Q: What does HSE06@PBE give for Pb4HfZrSn2O12 [Amm2]?
A: The calculated band gap E$_{g}$ is 3.44 eV.

Q: What does vdW-DF give for the (001) surface of Ni3Sn2Bi2 [C2/m] (5.2 Å film)?
A: The calculated band gap E$_{g}$ is 0.00 eV.

Task: estimate the HSEsol result for the (1 1 0) surface of SnS$_{2}$ [I$\bar{4}$2d, #122] (5.7 Å film).
Answer: calculated band gap E$_{g}$ 2.75 eV
In experiments on bulk SnS2 (P-3m1), the band gap is 2.34 eV (indirect absorption edge at 5-300 K).

Q: What does HSE06@PBE give for a two-dimensional (2D) nanosheet of PbSnI$_{6}$ [R3, #146] (1 layer)?
A: The calculated band gap E$_{g}$ is 1.52 eV.